First-principles data

## Bi1 Li1 O6 Ti2 in #6, neutral missing O atom (next to 2 Li and 2 Ti), 30-atom supercell
hybrid DFT (HSE06) results
calculated width of the largest electronic gap close to EF: 3.184 eV
calculated energy gap between occupied and unoccupied states: 1.000 eV

## ordered MgS0.5Te0.5 in #156
AM05 results
calculated width of the largest electronic gap close to EF: 1.656 eV
calculated energy gap between occupied and unoccupied states: 1.656 eV

## ordered Ge0.5Si2.5N4 in #6
HSE06@PBE results
calculated width of the largest electronic gap close to EF: 5.455 eV
calculated energy gap between occupied and unoccupied states: 5.455 eV

## alpha-PbO2-type GeO2 in Pbcn, Ag substituting for Ge, 25% Ag
rVV10 results
remark: doubtful: the moment doesn't fit the electron count, so bands are partly filled on this k-mesh
calculated width of the largest electronic gap close to EF: 1.122 eV
calculated energy gap between occupied and unoccupied states: 0.000 eV
experimental value: undoped GeO2 (rutile, P42/mnm): band gap = 4.6 eV

## Cd1 Mg1 O4 Zn2 in #38
HSE06@PBE results
calculated width of the largest electronic gap close to EF: 2.275 eV
calculated energy gap between occupied and unoccupied states: 2.275 eV

## InAlPSb in Pmm2
RPBE results
calculated width of the largest electronic gap close to EF: 0.307 eV
calculated energy gap between occupied and unoccupied states: 0.307 eV

## Al1 Ga5 N6 in #8
DFT (LDA) results
calculated width of the largest electronic gap close to EF: 2.168 eV
calculated energy gap between occupied and unoccupied states: 2.168 eV

## Mo2S3Te in P3m1
PBE0@PBE results
calculated width of the largest electronic gap close to EF: 1.361 eV
calculated energy gap between occupied and unoccupied states: 1.361 eV

## KNa3I4 in Pm-3m
HSE06+D3(BJ) results
calculated width of the largest electronic gap close to EF: 4.551 eV
calculated energy gap between occupied and unoccupied states: 4.551 eV

## Hg1 I4 Li2 in #111
HSE06@PBE results
remark: doubtful
calculated width of the largest electronic gap close to EF: 2.550 eV

## WMoSe3Te in P3m1
hybrid DFT (HSE06) results
remark: doubtful: the step to a band edge, which was taken from another method's bands, may not hold here
calculated width of the largest electronic gap close to EF: 1.243 eV
calculated energy gap between occupied and unoccupied states: 1.243 eV

## ordered In0.4Ga0.6N in #160, neutral Ga on the In site (site 1 of 2), 30-atom supercell
HSE06@PBE results
calculated width of the largest electronic gap close to EF: 1.360 eV
calculated energy gap between occupied and unoccupied states: 1.360 eV
experimental value: In0.4Ga0.6N (alloy, P63mc): band gap = 2.05 eV (film, optical transmission)

## Bi2 Sb4 Se2 Te7 in #1, neutral missing Sb atom (site 3 of 4), 30-atom supercell
PBE0 results
remark: doubtful
calculated width of the largest electronic gap close to EF: 0.748 eV
net magnetic moment of the simulation cell (spin only): 1 μB

## Ge1 N8 Si4 Sn1 in #6, neutral missing Si atom (site 1 of 4), 28-atom supercell
PBE+D3(BJ) results
calculated width of the largest electronic gap close to EF: 1.397 eV
calculated energy gap between occupied and unoccupied states: 0.000 eV

## ordered Sn0.25Si0.25Ge0.5 in #115
DFT (r2SCAN) results
calculated width of the largest electronic gap close to EF: 0.287 eV
calculated energy gap between occupied and unoccupied states: 0.287 eV

## Ge1 N4 Si2 in #6
PBE0 results
calculated width of the largest electronic gap close to EF: 6.069 eV
calculated energy gap between occupied and unoccupied states: 6.069 eV

## Al2 As3 Ga2 Sb1 in #115, Si replacing Sb, 1/4 substitution
DFT-PBEsol results
calculated width of the largest electronic gap close to EF: 0.632 eV
calculated energy gap between occupied and unoccupied states: 0.000 eV

## MnAl2O4 spinel in Fd-3m, Bi substituting for Mn, 1 in 8
HSEsol results
calculated width of the largest electronic gap close to EF: 3.751 eV
calculated energy gap between occupied and unoccupied states: 0.642 eV
net magnetic moment of the simulation cell (spin only): 4 μB
maximum local spin moment: 4.483 μB

## Ba2 O6 Sn1 Zr1 in #123
DFT-PBE results
calculated width of the largest electronic gap close to EF: 1.933 eV
calculated energy gap between occupied and unoccupied states: 1.933 eV
experimental value: BaZr0.5Sn0.5O3 (alloy, Pm-3m): band gap = 4.2 eV (UV-vis diffuse reflectance at room temperature)

## Hf1 O8 Si3 in #12
WC results
calculated width of the largest electronic gap close to EF: 3.463 eV
calculated energy gap between occupied and unoccupied states: 3.463 eV

## trigonal Se in #154
PBE+D3 results
calculated width of the largest electronic gap close to EF: 0.861 eV
calculated energy gap between occupied and unoccupied states: 0.861 eV
experimental value: band gap = 1.77 eV (hexagonal)

## As1 Ga3 N2 in #36
WC results
calculated width of the largest electronic gap close to EF: 1.323 eV
calculated energy gap between occupied and unoccupied states: 1.323 eV

## Ca1 F2 Hf1 O2 in #160, neutral Hf self-interstitial, 24-atom supercell
DFT-PBEsol results
calculated width of the largest electronic gap close to EF: 3.483 eV

## As1 Ga5 In1 P5 in #156, Ti replacing Ga (site 4 of 5), 5% Ti substitution
DFT-PBEsol results
calculated width of the largest electronic gap close to EF: 0.264 eV
calculated energy gap between occupied and unoccupied states: 0.000 eV

## Sc5InN6 in P-3m1
r²SCAN+rVV10 results
calculated width of the largest electronic gap close to EF: 0.662 eV
calculated energy gap between occupied and unoccupied states: 0.662 eV

## In1 N5 Sc2 Y2 in #139
LAK results
calculated width of the largest electronic gap close to EF: 0.927 eV
calculated energy gap between occupied and unoccupied states: 0.927 eV

## Mg1 O1 in #225, neutral missing O atom, 32-atom supercell
r²SCAN+D4 results
calculated width of the largest electronic gap close to EF: 3.837 eV
calculated energy gap between occupied and unoccupied states: 3.837 eV
experimental value: undoped Mg1 O1 (rocksalt, Fm-3m): band gap = 7.77 eV (300 K)

## MgZn3S2Se2 in P3m1, neutral Se interstitial, 32-atom cell
HSE06@PBE results
calculated width of the largest electronic gap close to EF: 2.414 eV
calculated energy gap between occupied and unoccupied states: 2.414 eV

## Tl3NbS2Se2 in Fmm2, neutral S vacancy, 32-atom cell
PBE0 results
remark: doubtful
calculated width of the largest electronic gap close to EF: 1.837 eV

## KAgTe in P4/nmm
DFT (LDA) results
calculated width of the largest electronic gap close to EF: 0.689 eV
calculated energy gap between occupied and unoccupied states: 0.689 eV

## Ge1 Se8 Sn2 Ti1 in #81
DFT-PBE results
calculated width of the largest electronic gap close to EF: 0.909 eV
calculated energy gap between occupied and unoccupied states: 0.909 eV

## MgCdZn4O6 in Cm, neutral Mg-on-Zn antisite (site 3 of 4), 24-atom cell
HSE06@PBE results
calculated width of the largest electronic gap close to EF: 2.491 eV
calculated energy gap between occupied and unoccupied states: 2.491 eV